Relaxed structures from a DFT study of Ni on C's site in Si2CN4 (Aea2)

They can include metastable forms and reference structures, such as a clean host or a free molecule. Learned potentials proposed many of the starting structures, and made any amorphous part.

A periodic cell (11 C, 48 N, 1 Ni and 24 Si atoms, charge -4, net moment 2 μB), relaxed in DD-RSH-CAM with forces of up to 0.14 eV/Å left:
84
Lattice="10.9346 0 0 5.4673 -6.963 -7.2743 5.4673 6.963 -7.2743" pbc="T T T"
C 16.436 0.028 -14.338
Ni 20.763 -0.032 -13.655
Si 19.852 -2.363 -12.05
C 19.495 0.165 -12.028
N 13.916 -1.115 -11.932
C 13.704 0.062 -11.93
N 13.51 1.235 -11.87
N 18.919 1.28 -11.605
N 19.351 -0.943 -11.307
Si 7.768 -3.996 -9.752
Si 11.421 2.84 -9.79
Si 13.222 -4.149 -9.688
Si 10.511 -2.756 -9.656
Si 15.976 -2.766 -9.688
N 10.914 1.225 -9.748
Si 16.961 2.895 -9.691
Si 14.191 4.08 -9.662
Si 8.756 4.25 -9.7
C 10.901 0.046 -9.585
N 16.163 -1.096 -9.46
C 16.421 0.071 -9.487
N 16.632 1.242 -9.46
N 10.924 -1.131 -9.377
N 17.217 -3.669 -8.953
N 14.468 -3.237 -8.951
N 12.936 3.058 -9.026
N 10.263 3.82 -8.952
N 11.733 -3.734 -8.905
N 9.015 -3.15 -8.904
N 7.523 3.319 -8.92
N 15.697 3.775 -8.907
N 12.482 0.722 -7.436
Si 13.046 2.361 -7.408
Si 6.008 -4.275 -7.274
Si 14.259 -2.86 -7.277
Si 8.784 -2.77 -7.259
C 13.156 -0.258 -7.283
Si 7.694 2.896 -7.266
Si 10.485 4.151 -7.28
Si 11.534 -4.11 -7.236
N 11.104 -5.75 -7.056
N 13.796 -1.244 -7.1
C 8.292 0.068 -7.111
N 8.121 1.247 -7.124
Si 15.531 3.585 -7.138
N 10.806 5.81 -7.053
N 5.633 -5.805 -7.039
N 8.47 -1.11 -7.043
N 14.546 2.307 -6.811
N 15.774 -3.081 -6.55
N 11.715 3.206 -6.557
N 13.035 -3.792 -6.495
N 7.56 -3.697 -6.528
N 10.308 -3.128 -6.492
N 6.216 3.205 -6.478
N 8.963 3.81 -6.509
N 14.897 4.925 -6.359
Si 7.685 -4.08 -4.883
Si 4.954 -2.718 -4.898
Si 11.653 2.949 -4.861
Si 13.21 -4.16 -4.781
Si 10.44 -2.718 -4.819
Si 6.072 2.896 -4.804
Si 8.829 4.201 -4.838
N 5.311 -1.076 -4.642
N 10.723 -1.041 -4.638
C 5.549 0.089 -4.6
C 11.017 0.121 -4.628
N 11.298 1.279 -4.577
N 5.816 1.244 -4.489
N 6.188 -3.649 -4.136
N 11.677 -3.617 -4.064
N 8.926 -3.149 -4.091
N 3.462 -3.045 -4.095
N 7.613 3.248 -4.071
N 13.125 3.392 -4.134
N 10.349 3.845 -4.108
N 4.895 3.839 -4.016
C 2.821 0.12 -2.257
N 2.683 1.296 -2.332
N 8.283 -1.23 -2.203
N 2.986 -1.065 -2.16
C 8.171 -0.043 -2.232
N 8.032 1.145 -2.236

A periodic cell (12 C, 48 N and 24 Si atoms), relaxed in DD-RSH-CAM with forces of up to 0.55 eV/Å left:
84
Lattice="10.9346 0 0 5.4673 -6.963 -7.2743 5.4673 6.963 -7.2743" pbc="T T T"
C 10.947 0.025 -14.332
C 16.423 0.015 -14.327
N 13.906 -1.163 -11.882
N 19.334 -1.155 -11.886
C 13.688 0.011 -11.906
C 19.154 0.023 -11.908
N 13.451 1.185 -11.888
N 18.975 1.2 -11.887
Si 7.691 -4.122 -9.677
Si 13.156 -4.128 -9.681
Si 10.424 -2.795 -9.678
Si 15.891 -2.802 -9.681
Si 11.477 2.841 -9.676
Si 16.948 2.834 -9.673
Si 8.748 4.169 -9.671
Si 14.212 4.161 -9.676
N 10.773 -1.156 -9.469
N 16.228 -1.159 -9.486
C 10.949 0.023 -9.483
C 16.418 0.017 -9.486
N 11.124 1.202 -9.457
N 16.607 1.194 -9.448
N 11.656 -3.735 -8.918
N 17.123 -3.736 -8.917
N 8.922 -3.18 -8.917
N 14.388 -3.189 -8.921
N 7.518 3.221 -8.92
N 12.981 3.22 -8.92
N 10.252 3.786 -8.914
N 15.715 3.777 -8.917
Si 6.013 -4.121 -7.25
Si 11.483 -4.13 -7.253
Si 8.75 -2.797 -7.251
Si 14.211 -2.798 -7.257
Si 7.684 2.836 -7.254
Si 13.16 2.836 -7.255
Si 15.887 4.17 -7.251
Si 10.423 4.163 -7.248
C 8.219 0.019 -7.053
C 13.686 0.02 -7.062
N 5.665 -5.761 -7.04
N 11.153 -5.773 -7.045
N 8.418 -1.156 -7.031
N 13.864 -1.158 -7.047
N 8.019 1.194 -7.035
N 13.507 1.198 -7.038
N 5.293 5.811 -7.036
N 10.757 5.803 -7.018
N 7.518 -3.739 -6.493
N 12.985 -3.744 -6.494
N 10.251 -3.189 -6.493
N 15.715 -3.177 -6.494
N 6.182 3.226 -6.499
N 11.657 3.218 -6.495
N 8.919 3.773 -6.493
N 14.383 3.786 -6.495
Si 7.677 -4.13 -4.826
Si 13.153 -4.124 -4.824
Si 4.947 -2.791 -4.826
Si 10.416 -2.805 -4.825
Si 6.012 2.84 -4.834
Si 11.488 2.825 -4.829
Si 8.749 4.155 -4.829
Si 14.216 4.168 -4.827
N 10.732 -1.162 -4.606
N 5.269 -1.147 -4.614
C 5.479 0.027 -4.629
C 10.956 0.009 -4.632
N 5.69 1.199 -4.603
N 11.18 1.179 -4.617
N 6.18 -3.729 -4.067
N 11.648 -3.744 -4.066
N 3.445 -3.177 -4.064
N 8.914 -3.199 -4.067
N 7.512 3.23 -4.07
N 12.988 3.221 -4.071
N 4.786 3.782 -4.07
N 10.252 3.759 -4.07
N 2.934 -1.154 -2.177
N 8.407 -1.16 -2.188
C 2.749 0.023 -2.204
C 8.216 0.017 -2.214
N 2.562 1.2 -2.188
N 8.025 1.193 -2.199

A periodic cell (11 C, 48 N, 1 Ni and 24 Si atoms, charge +2, net moment 2 μB), relaxed in HSE06 with forces of up to 0.26 eV/Å left:
84
Lattice="10.9346 0 0 5.4673 -6.963 -7.2743 5.4673 6.963 -7.2743" pbc="T T T"
C 16.409 -0.015 -14.312
C 13.679 -0.008 -11.886
N 13.502 1.176 -11.891
N 13.846 -1.193 -11.842
N 19.26 -1.217 -11.804
C 19.106 -0.027 -11.839
N 18.95 1.16 -11.822
Si 7.69 -4.27 -9.696
Si 10.388 -2.838 -9.651
Si 15.83 -2.733 -9.704
Si 16.969 2.826 -9.705
Si 8.789 4.043 -9.65
Si 14.131 4.23 -9.714
Si 13.154 -4.088 -9.645
Si 11.516 2.754 -9.649
N 10.621 -1.2 -9.355
N 16.357 -1.151 -9.384
C 10.928 -0.042 -9.398
C 16.385 0.055 -9.396
N 11.23 1.118 -9.392
N 16.413 1.262 -9.349
N 15.771 3.993 -8.973
N 17.044 -3.86 -8.945
N 11.638 -3.751 -8.907
N 8.886 -3.338 -8.909
N 14.357 -3.079 -8.906
N 7.51 3.165 -8.903
N 13.032 3.188 -8.913
N 10.277 3.681 -8.895
N 16.348 5.278 -8.26
N 16.365 -5.109 -8.225
Si 8.748 -2.867 -7.251
Si 11.483 -4.164 -7.246
Si 5.967 -3.916 -7.166
Si 14.166 -2.751 -7.216
Si 7.699 2.774 -7.226
Si 13.162 2.848 -7.232
Si 10.424 4.127 -7.24
Si 15.903 4.053 -7.186
N 8.338 -1.242 -7.073
C 8.185 -0.053 -7.06
N 11.116 -5.791 -7.005
C 13.663 0.049 -6.97
N 8.021 1.134 -7.01
N 10.756 5.764 -7.031
N 13.758 -1.144 -6.939
N 13.568 1.243 -6.943
N 7.497 -3.787 -6.471
N 13.002 -3.796 -6.496
N 10.25 -3.207 -6.492
N 11.658 3.198 -6.476
N 8.906 3.752 -6.492
N 14.386 3.825 -6.473
N 15.694 -3.033 -6.418
N 6.185 3.149 -6.443
Si 7.683 -4.159 -4.797
Si 13.157 -4.172 -4.829
Si 10.417 -2.82 -4.831
Si 6.016 2.799 -4.757
Si 11.462 2.81 -4.82
Si 8.739 4.146 -4.829
Si 14.2 4.137 -4.783
Si 4.952 -2.783 -4.726
N 10.77 -1.188 -4.558
C 10.901 0.004 -4.606
N 11.031 1.197 -4.566
C 5.483 0.002 -4.457
N 5.638 1.189 -4.463
N 5.319 -1.182 -4.386
N 11.643 -3.785 -4.086
N 8.906 -3.186 -4.071
N 13 3.107 -4.068
N 7.532 3.195 -4.051
N 4.786 3.787 -4.057
N 10.264 3.818 -4.077
N 6.173 -3.805 -4.049
N 3.439 -3.23 -4.046
N 3.122 -1.227 -2.165
N 8.257 -1.135 -2.233
C 2.74 -0.112 -2.201
C 8.137 0.06 -2.188
N 2.197 0.99 -2.141
N 8.029 1.244 -2.096
Ni 11.288 0.106 -1.294

A periodic cell (11 C, 48 N, 1 Ni and 24 Si atoms, charge +1, net moment 3 μB), relaxed in HSE06 with forces of up to 0.17 eV/Å left:
84
Lattice="10.9346 0 0 5.4673 -6.963 -7.2743 5.4673 6.963 -7.2743" pbc="T T T"
C 16.385 0.015 -14.321
Ni 10.241 -0.04 -13.346
N 19.741 -1.027 -12.221
C 19.177 0.051 -11.975
N 13.822 -1.174 -11.864
C 13.673 0.016 -11.886
N 13.509 1.204 -11.859
N 18.774 1.15 -11.8
Si 13.159 -4.168 -9.704
Si 7.698 -4.109 -9.719
Si 10.441 -2.817 -9.71
Si 15.876 -2.84 -9.704
Si 11.443 2.835 -9.722
Si 16.953 2.779 -9.732
Si 14.192 4.133 -9.705
Si 8.716 4.16 -9.708
N 10.793 -1.179 -9.499
C 10.928 0.014 -9.506
C 16.45 -0.039 -9.493
N 16.654 1.141 -9.498
N 11.049 1.206 -9.489
N 16.261 -1.22 -9.442
N 11.649 -3.781 -8.951
N 17.109 -3.805 -8.956
N 8.923 -3.167 -8.96
N 7.507 3.184 -8.956
N 12.955 3.184 -8.967
N 15.689 3.659 -8.975
N 10.233 3.807 -8.962
N 14.374 -3.207 -8.948
Si 6.016 -4.055 -7.266
Si 11.471 -4.146 -7.279
Si 8.766 -2.81 -7.286
Si 14.187 -2.816 -7.288
Si 7.725 2.783 -7.294
Si 13.09 2.783 -7.304
Si 15.876 3.873 -7.311
Si 10.391 4.17 -7.287
C 8.277 -0.006 -7.072
C 13.583 -0.032 -7.081
N 8.211 1.19 -7.076
N 13.43 1.154 -7.078
N 11.07 -5.76 -7.017
N 8.352 -1.199 -7.02
N 13.723 -1.221 -7.035
N 5.314 5.538 -6.969
N 10.773 5.789 -7.015
N 5.348 -5.528 -6.672
N 7.547 -3.781 -6.543
N 13.006 -3.833 -6.533
N 10.279 -3.147 -6.532
N 15.725 -3.069 -6.538
N 6.186 3.014 -6.528
N 11.611 3.201 -6.538
N 14.368 3.668 -6.536
N 8.878 3.814 -6.535
Si 7.676 -4.132 -4.86
Si 13.097 -4.111 -4.854
Si 10.394 -2.76 -4.858
Si 11.484 2.868 -4.859
Si 8.732 4.162 -4.855
Si 14.266 4.15 -4.896
Si 4.926 -2.806 -4.841
Si 6.035 2.765 -4.826
N 10.754 -1.129 -4.603
C 10.991 0.047 -4.61
N 11.239 1.222 -4.567
N 5.222 -1.186 -4.512
C 5.452 -0.013 -4.53
N 5.674 1.163 -4.483
N 6.159 -3.761 -4.117
N 11.608 -3.738 -4.108
N 3.422 -3.233 -4.101
N 8.881 -3.142 -4.115
N 7.536 3.174 -4.101
N 12.974 3.36 -4.095
N 4.813 3.77 -4.118
N 10.242 3.788 -4.107
C 2.733 0.021 -2.283
N 2.611 1.215 -2.299
N 2.852 -1.172 -2.23
C 8.251 -0.018 -2.165
N 8.049 1.162 -2.187
N 8.462 -1.198 -2.081

A periodic cell (11 C, 48 N, 1 Ni and 24 Si atoms, charge +1, net moment 1 μB), relaxed in HSE06 with forces of up to 0.10 eV/Å left:
84
Lattice="10.9346 0 0 5.4673 -6.963 -7.2743 5.4673 6.963 -7.2743" pbc="T T T"
C 16.378 0.018 -14.322
Ni 10.265 -0.066 -13.41
N 19.755 -1.036 -12.25
C 19.199 0.04 -11.996
N 13.822 -1.172 -11.866
C 13.67 0.017 -11.892
N 13.504 1.205 -11.869
N 18.79 1.136 -11.809
Si 13.155 -4.168 -9.705
Si 7.697 -4.11 -9.722
Si 10.437 -2.821 -9.71
Si 15.872 -2.836 -9.706
Si 11.438 2.832 -9.723
Si 16.951 2.779 -9.731
Si 14.195 4.133 -9.698
Si 8.713 4.159 -9.711
N 10.786 -1.182 -9.498
C 10.923 0.01 -9.511
C 16.451 -0.04 -9.491
N 16.656 1.139 -9.502
N 11.046 1.203 -9.494
N 16.262 -1.221 -9.434
N 11.648 -3.782 -8.95
N 17.104 -3.805 -8.952
N 8.92 -3.171 -8.955
N 7.505 3.186 -8.957
N 12.95 3.184 -8.971
N 15.689 3.655 -8.969
N 10.23 3.808 -8.963
N 14.373 -3.209 -8.948
Si 11.471 -4.144 -7.278
Si 6.024 -4.01 -7.263
Si 8.771 -2.805 -7.283
Si 14.18 -2.813 -7.289
Si 7.719 2.784 -7.296
Si 13.083 2.781 -7.307
Si 15.875 3.886 -7.303
Si 10.387 4.171 -7.287
C 8.282 -0.003 -7.07
C 13.563 -0.036 -7.084
N 13.407 1.149 -7.084
N 8.214 1.192 -7.076
N 11.062 -5.757 -7.017
N 8.356 -1.197 -7.016
N 13.703 -1.224 -7.036
N 5.314 5.546 -6.97
N 10.767 5.792 -7.017
N 5.417 -5.531 -6.628
N 7.547 -3.774 -6.53
N 13.009 -3.841 -6.532
N 10.279 -3.145 -6.526
N 15.723 -3.051 -6.539
N 6.182 3.009 -6.526
N 11.607 3.204 -6.537
N 14.365 3.649 -6.536
N 8.872 3.815 -6.535
Si 13.099 -4.128 -4.853
Si 10.4 -2.758 -4.851
Si 11.485 2.87 -4.857
Si 8.733 4.163 -4.855
Si 14.268 4.151 -4.901
Si 7.682 -4.126 -4.846
Si 4.92 -2.798 -4.838
Si 6.034 2.765 -4.825
N 10.755 -1.126 -4.599
C 10.995 0.05 -4.604
N 11.246 1.224 -4.56
N 5.223 -1.184 -4.5
C 5.454 -0.01 -4.52
N 5.678 1.164 -4.475
N 6.153 -3.764 -4.123
N 11.612 -3.742 -4.109
N 3.419 -3.237 -4.104
N 8.886 -3.138 -4.108
N 7.536 3.177 -4.102
N 12.973 3.369 -4.093
N 4.808 3.762 -4.114
N 10.242 3.787 -4.106
C 2.731 0.021 -2.285
N 2.61 1.215 -2.302
N 2.851 -1.172 -2.233
C 8.25 -0.018 -2.164
N 8.051 1.164 -2.18
N 8.459 -1.198 -2.082

A periodic cell (11 C, 48 N, 1 Ni and 24 Si atoms, net moment 2 μB), relaxed in HSE06 with forces of up to 0.13 eV/Å left:
84
Lattice="10.9346 0 0 5.4673 -6.963 -7.2743 5.4673 6.963 -7.2743" pbc="T T T"
C 16.383 0.008 -14.323
Ni 21.146 -0.117 -13.62
N 19.729 -1.042 -12.222
C 19.214 0.046 -11.976
C 13.674 0.011 -11.883
N 13.495 1.197 -11.862
N 13.862 -1.172 -11.842
N 18.811 1.148 -11.784
Si 13.16 -4.154 -9.7
Si 7.687 -4.104 -9.716
Si 10.435 -2.825 -9.709
Si 15.878 -2.824 -9.7
Si 11.452 2.83 -9.714
Si 16.94 2.81 -9.712
Si 14.2 4.14 -9.698
Si 8.716 4.157 -9.699
N 10.776 -1.183 -9.496
N 16.236 -1.192 -9.451
C 10.931 0.007 -9.508
C 16.421 -0.01 -9.493
N 11.074 1.197 -9.482
N 16.618 1.17 -9.491
N 17.116 -3.765 -8.953
N 8.923 -3.179 -8.953
N 12.964 3.184 -8.962
N 15.7 3.72 -8.961
N 10.234 3.794 -8.952
N 11.651 -3.775 -8.942
N 14.372 -3.19 -8.945
N 7.507 3.186 -8.945
Si 5.966 -4.092 -7.266
Si 11.473 -4.146 -7.272
Si 8.742 -2.833 -7.278
Si 14.188 -2.813 -7.278
Si 7.703 2.772 -7.28
Si 13.122 2.801 -7.294
Si 15.932 4.004 -7.281
Si 10.39 4.155 -7.278
C 8.283 -0.019 -7.077
C 13.573 -0.027 -7.079
N 8.23 1.177 -7.097
N 13.442 1.162 -7.065
N 11.078 -5.767 -7.022
N 8.349 -1.215 -7.011
N 13.684 -1.22 -7.044
N 10.759 5.784 -7.02
N 16.079 -5.51 -6.859
N 5.657 5.52 -6.913
N 7.518 -3.803 -6.543
N 13.001 -3.827 -6.521
N 10.262 -3.166 -6.524
N 15.727 -3.026 -6.531
N 6.157 2.939 -6.53
N 11.624 3.203 -6.533
N 14.385 3.694 -6.544
N 8.878 3.792 -6.525
Si 7.664 -4.14 -4.86
Si 10.393 -2.774 -4.852
Si 11.491 2.868 -4.854
Si 8.733 4.162 -4.852
Si 14.275 4.159 -4.906
Si 13.107 -4.134 -4.842
Si 4.921 -2.802 -4.836
Si 6.033 2.754 -4.83
N 10.752 -1.136 -4.613
C 10.985 0.041 -4.617
N 11.227 1.217 -4.577
N 5.214 -1.184 -4.48
C 5.462 -0.015 -4.482
N 5.707 1.155 -4.413
N 6.155 -3.758 -4.109
N 11.614 -3.74 -4.102
N 3.419 -3.229 -4.092
N 8.879 -3.155 -4.11
N 7.532 3.185 -4.097
N 12.984 3.351 -4.098
N 4.808 3.748 -4.109
N 10.246 3.785 -4.103
C 2.726 0.021 -2.271
N 2.581 1.213 -2.279
N 2.88 -1.168 -2.235
C 8.231 -0.007 -2.182
N 8.046 1.176 -2.194
N 8.413 -1.192 -2.116

A periodic cell (11 C, 48 N, 1 Ni and 24 Si atoms, charge -1, net moment 3 μB), relaxed in HSE06 with forces of up to 0.25 eV/Å left:
84
Lattice="10.9346 0 0 5.4673 -6.963 -7.2743 5.4673 6.963 -7.2743" pbc="T T T"
C 16.405 0.032 -14.333
Ni 21.339 -0.123 -13.895
N 13.826 -1.13 -11.868
C 13.692 0.062 -11.92
N 13.557 1.252 -11.922
C 19.064 -0.045 -11.767
N 18.982 1.163 -11.826
N 19.155 -1.233 -11.663
Si 7.745 -4.04 -9.769
Si 11.444 2.826 -9.755
Si 13.199 -4.155 -9.704
Si 10.474 -2.823 -9.737
Si 15.908 -2.753 -9.707
Si 16.961 2.88 -9.681
Si 14.187 4.118 -9.66
Si 8.754 4.213 -9.723
C 10.916 0.015 -9.601
N 10.942 1.215 -9.643
N 10.881 -1.182 -9.527
N 16.116 -1.096 -9.428
C 16.388 0.069 -9.447
N 16.644 1.241 -9.412
N 17.195 -3.624 -8.978
N 8.98 -3.143 -8.952
N 12.965 3.09 -8.981
N 7.534 3.272 -8.951
N 10.263 3.824 -8.969
N 11.697 -3.763 -8.94
N 14.424 -3.217 -8.948
N 15.713 3.794 -8.908
Si 11.507 -4.129 -7.27
Si 6.087 -4.016 -7.312
Si 14.237 -2.88 -7.274
Si 8.829 -2.749 -7.295
N 12.833 0.871 -7.336
Si 12.999 2.563 -7.324
Si 7.73 2.866 -7.292
Si 10.425 4.177 -7.29
C 13.336 -0.201 -7.169
Si 15.718 3.82 -7.176
N 5.65 -5.613 -7.066
N 8.505 -1.109 -7.055
C 8.376 0.08 -7.11
N 8.263 1.272 -7.121
N 11.049 -5.738 -7.025
N 13.798 -1.287 -6.966
N 10.819 5.804 -7.043
N 13.037 -3.868 -6.52
N 7.589 -3.656 -6.531
N 10.326 -3.117 -6.51
N 15.767 -3.105 -6.535
N 6.216 3.074 -6.529
N 14.349 3.054 -6.472
N 11.591 3.182 -6.533
N 8.899 3.882 -6.535
N 15.371 5.21 -6.274
Si 14.36 4.218 -5.061
Si 7.716 -4.074 -4.873
Si 4.954 -2.788 -4.861
Si 8.768 4.209 -4.851
Si 13.166 -4.18 -4.83
Si 10.45 -2.756 -4.827
Si 6.077 2.795 -4.832
Si 11.53 2.896 -4.834
N 5.257 -1.166 -4.552
N 10.793 -1.121 -4.564
C 5.545 -0.004 -4.564
C 10.955 0.073 -4.58
N 5.846 1.151 -4.513
N 11.111 1.26 -4.542
N 6.199 -3.724 -4.13
N 11.659 -3.74 -4.085
N 3.451 -3.188 -4.109
N 8.935 -3.142 -4.076
N 7.588 3.205 -4.097
N 13.047 3.25 -4.15
N 4.824 3.691 -4.086
N 10.292 3.879 -4.112
N 2.929 -1.113 -2.226
C 8.183 -0.029 -2.187
C 2.757 0.079 -2.233
N 8.066 1.164 -2.192
N 2.577 1.262 -2.187
N 8.291 -1.224 -2.13

A periodic cell (11 C, 48 N, 1 Ni and 24 Si atoms, charge -2, net moment 2 μB), relaxed in HSE06 with forces of up to 0.27 eV/Å left:
84
Lattice="10.9346 0 0 5.4673 -6.963 -7.2743 5.4673 6.963 -7.2743" pbc="T T T"
C 16.4 0.04 -14.335
Ni 10.56 -0.207 -13.948
N 13.817 -1.117 -11.868
C 13.692 0.077 -11.909
N 13.587 1.27 -11.88
N 18.888 1.159 -11.774
C 19.078 -0.036 -11.687
N 19.242 -1.21 -11.536
Si 7.741 -4.024 -9.775
Si 11.442 2.828 -9.752
Si 13.194 -4.156 -9.706
Si 10.469 -2.815 -9.735
Si 15.917 -2.768 -9.694
Si 16.95 2.886 -9.68
Si 14.179 4.115 -9.657
Si 8.75 4.221 -9.728
C 10.915 0.018 -9.603
N 10.924 1.219 -9.649
N 10.9 -1.178 -9.517
N 16.128 -1.101 -9.423
C 16.393 0.066 -9.442
N 16.643 1.24 -9.405
N 17.19 -3.653 -8.978
N 12.963 3.082 -8.971
N 7.525 3.283 -8.952
N 10.259 3.826 -8.968
N 11.694 -3.759 -8.94
N 14.42 -3.222 -8.948
N 8.975 -3.131 -8.947
N 15.697 3.783 -8.904
Si 6.091 -4.147 -7.3
Si 11.5 -4.119 -7.268
Si 14.249 -2.901 -7.268
Si 8.818 -2.737 -7.289
N 12.79 0.843 -7.349
Si 13.007 2.538 -7.311
Si 7.718 2.895 -7.289
Si 10.427 4.183 -7.291
C 13.316 -0.222 -7.179
Si 15.672 3.829 -7.167
N 8.523 -1.083 -7.073
C 8.371 0.104 -7.115
N 8.24 1.294 -7.114
N 5.853 -5.73 -7.042
N 11.022 -5.727 -7.032
N 13.802 -1.297 -6.976
N 10.834 5.809 -7.042
N 15.774 -3.14 -6.55
N 13.028 -3.872 -6.513
N 7.585 -3.621 -6.52
N 10.326 -3.1 -6.508
N 6.208 3.118 -6.531
N 11.594 3.187 -6.537
N 8.902 3.894 -6.529
N 14.368 2.96 -6.445
N 15.232 5.205 -6.314
Si 14.363 4.243 -5.063
Si 7.712 -4.067 -4.88
Si 4.954 -2.806 -4.886
Si 13.158 -4.188 -4.82
Si 10.439 -2.742 -4.823
Si 6.067 2.802 -4.842
Si 11.527 2.917 -4.836
Si 8.761 4.223 -4.844
N 5.24 -1.167 -4.586
N 10.785 -1.103 -4.568
C 5.538 -0.008 -4.6
C 10.955 0.089 -4.58
N 5.852 1.146 -4.554
N 11.117 1.275 -4.545
N 13.032 3.296 -4.153
N 6.203 -3.708 -4.12
N 11.652 -3.716 -4.081
N 3.452 -3.192 -4.111
N 8.928 -3.128 -4.075
N 7.579 3.21 -4.099
N 4.821 3.689 -4.08
N 10.285 3.887 -4.11
C 2.788 0.092 -2.278
N 2.656 1.278 -2.297
N 2.939 -1.106 -2.231
C 8.163 -0.034 -2.191
N 8.043 1.159 -2.201
N 8.258 -1.23 -2.147

A periodic cell (11 C, 48 N, 1 Ni and 24 Si atoms, charge -4, net moment 2 μB), relaxed in HSE06:
84
Lattice="10.9346 0 0 5.4673 -6.963 -7.2743 5.4673 6.963 -7.2743" pbc="T T T"
C 16.404 -0.003 -14.475
Ni 11.421 -0.62 -13.765
N 12.392 -1.704 -12.516
N 19.149 -1.227 -11.998
N 14.79 -0.789 -12.02
C 18.992 -0.043 -11.981
C 14.192 0.256 -11.942
N 18.803 1.139 -11.902
N 13.645 1.316 -11.791
Si 13.098 -4.143 -9.77
Si 11.438 2.787 -9.759
Si 8.687 4.095 -9.754
Si 7.596 -4.183 -9.734
Si 15.829 -2.861 -9.734
Si 10.332 -2.839 -9.72
Si 16.871 2.8 -9.716
Si 14.16 4.169 -9.724
C 10.888 -0.03 -9.457
C 16.369 -0.042 -9.455
N 11.108 1.148 -9.471
N 16.532 1.149 -9.509
N 10.658 -1.202 -9.364
N 16.212 -1.225 -9.34
N 11.581 -3.764 -8.978
N 17.04 -3.836 -8.984
N 8.826 -3.218 -8.975
N 14.313 -3.198 -8.96
N 7.462 3.152 -8.99
N 12.934 3.183 -8.991
N 10.194 3.708 -9.005
N 15.656 3.765 -9.006
Si 5.908 -4.36 -7.282
Si 11.411 -4.14 -7.316
Si 14.185 -2.861 -7.292
Si 8.655 -2.814 -7.306
Si 13.097 2.811 -7.31
Si 7.628 2.861 -7.274
Si 10.365 4.139 -7.346
Si 15.886 4.297 -7.31
N 10.871 5.771 -7.306
N 11.013 -5.772 -7.067
N 8.356 -1.158 -7.087
C 8.238 0.04 -7.111
C 13.586 -0.036 -7.096
N 13.379 1.145 -7.117
N 8.157 1.234 -7.109
N 5.618 -5.921 -7.024
N 13.759 -1.222 -7.042
N 12.917 -3.796 -6.552
N 7.45 -3.744 -6.559
N 10.191 -3.172 -6.558
N 15.674 -3.209 -6.555
N 6.075 3.073 -6.606
N 11.579 3.193 -6.563
N 14.318 3.736 -6.575
N 8.869 3.88 -6.596
Si 6.213 3.743 -4.986
Si 8.536 4.574 -4.959
Si 13.061 -4.179 -4.884
Si 7.626 -4.105 -4.904
Si 4.9 -2.819 -4.885
Si 10.35 -2.791 -4.88
Si 11.364 2.891 -4.87
Si 14.147 4.102 -4.916
N 10.796 -1.17 -4.665
C 10.905 0.029 -4.686
N 11.032 1.216 -4.672
N 5.239 -1.287 -4.478
C 5.413 -0.046 -4.426
N 5.59 1.11 -4.327
N 6.109 -3.851 -4.146
N 11.549 -3.788 -4.131
N 3.367 -3.27 -4.138
N 8.813 -3.061 -4.15
N 7.603 3.229 -4.107
N 12.927 3.158 -4.138
N 10.186 3.843 -4.13
N 4.706 3.865 -4.115
C 2.706 -0.039 -2.274
N 2.566 1.149 -2.279
N 2.848 -1.231 -2.232
C 8.163 0.013 -2.153
N 8.346 -1.176 -2.118
N 7.974 1.191 -2.128

A periodic cell (11 C, 48 N, 1 Ni and 24 Si atoms, charge +2), relaxed in DD-RSH-CAM with forces of up to 0.12 eV/Å left:
84
Lattice="10.9346 0 0 5.4673 -6.963 -7.2743 5.4673 6.963 -7.2743" pbc="T T T"
C 16.405 -0.018 -14.341
N 13.434 1.184 -11.984
N 13.865 -1.159 -11.868
N 19.27 -1.209 -11.86
C 13.657 0.013 -11.931
C 19.124 -0.025 -11.899
N 18.984 1.157 -11.902
Si 7.688 -4.21 -9.683
Si 13.13 -4.143 -9.659
Si 10.396 -2.83 -9.662
Si 15.801 -2.802 -9.707
Si 16.95 2.747 -9.694
Si 11.474 2.779 -9.668
Si 8.755 4.04 -9.66
Si 14.198 4.151 -9.663
C 16.502 -0.072 -9.454
C 10.936 -0.031 -9.457
N 11.219 1.127 -9.465
N 16.683 1.1 -9.463
N 16.344 -1.257 -9.39
N 10.654 -1.189 -9.411
N 11.624 -3.772 -8.907
N 17.045 -3.846 -8.924
N 8.892 -3.297 -8.899
N 14.336 -3.155 -8.908
N 7.477 3.211 -8.892
N 12.95 3.245 -8.905
N 15.684 3.632 -8.923
N 10.227 3.679 -8.89
N 16.365 -5.016 -8.146
N 16.37 5.638 -7.411
Si 15.835 3.928 -7.259
Si 11.47 -4.17 -7.242
Si 8.763 -2.818 -7.245
Si 14.136 -2.753 -7.239
Si 7.682 2.791 -7.23
Si 13.103 2.832 -7.245
Si 10.393 4.132 -7.238
Si 5.96 -3.809 -7.149
N 8.433 -1.181 -7.093
N 13.682 -1.151 -7.065
C 8.24 -0.007 -7.084
C 13.589 0.034 -7.064
N 10.728 5.772 -7.078
N 11.134 -5.806 -7.025
N 8.046 1.167 -7.04
N 13.49 1.22 -7.016
N 12.977 -3.775 -6.492
N 7.482 -3.673 -6.454
N 10.236 -3.23 -6.478
N 6.169 3.145 -6.459
N 11.616 3.199 -6.469
N 8.876 3.775 -6.489
N 14.35 3.761 -6.474
N 15.663 -2.964 -6.416
Si 13.14 -4.177 -4.836
Si 7.66 -4.124 -4.798
Si 10.411 -2.844 -4.815
Si 5.997 2.811 -4.775
Si 11.445 2.791 -4.818
Si 14.184 4.133 -4.799
Si 8.713 4.158 -4.825
Si 4.916 -2.747 -4.725
N 10.784 -1.208 -4.57
C 10.932 -0.026 -4.611
N 11.091 1.157 -4.564
C 5.457 0.02 -4.47
N 5.625 1.194 -4.519
N 5.279 -1.153 -4.355
N 6.146 -3.766 -4.06
N 11.634 -3.808 -4.07
N 8.897 -3.193 -4.052
N 12.969 3.142 -4.052
N 4.759 3.77 -4.057
N 10.217 3.753 -4.075
N 3.415 -3.232 -4.045
N 7.498 3.215 -4.05
N 3.076 -1.204 -2.222
C 2.768 -0.076 -2.229
C 8.268 0.01 -2.169
N 7.991 1.164 -2.196
N 8.6 -1.144 -2.091
N 2.256 1.037 -2.093
Ni 11.573 0.236 -1.093
